As measured, ScRh (Pm-3m) has a volume of 16.45 Å³/atom (diffraction). Calculations on B2 ScRh (Pm-3m) with rev-vdW-DF2 yield a volume of 16.4 Å³/atom. Experiment gives As1 K3 S11 Ta2 (Cc) a volume of 24.22 Å³/atom (100 K, diffraction). Calculations on As1 K3 S11 Ta2 (Cc) with r2SCAN+D4 yield a volume of 24.8 Å³/atom. In experiments on In1 P2 Se6 Tl1 (P-1), the volume is 26.06 Å³/atom (175 K, diffraction). With HSE06+D3, we obtain for In1 P2 Se6 Tl1 (P-1) (remark: D3 may have made this false) a volume of 25.5 Å³/atom. Measurements on IrS2 (Pnma) find a volume of 16.54 Å³/atom (diffraction). With vdW-DF2, we obtain for IrS2 (iridium disulfide) (Pnma) a volume of 18.8 Å³/atom. In experiments on TiBr4 (Pa-3), the volume is 35.67 Å³/atom (diffraction). With vdW-DF-cx, we obtain for cubic titanium tetrabromide a volume of 35.6 Å³/atom. In experiments on Ni12 P7 Yb2 (P-6), the volume is 12.36 Å³/atom (diffraction). With PBE+D3, we obtain for Ni12 P7 Yb2 (P-6) a volume of 11.9 Å³/atom. Calculations on Heusler Ru2HfSn with vdW-DF3-opt2 yield a volume of 16.4 Å³/atom. Experimentally, Ta (Im-3m) has a volume of 18.06 Å³/atom (diffraction). With r²SCAN, we obtain for body-centered cubic tantalum a volume of 18.0 Å³/atom.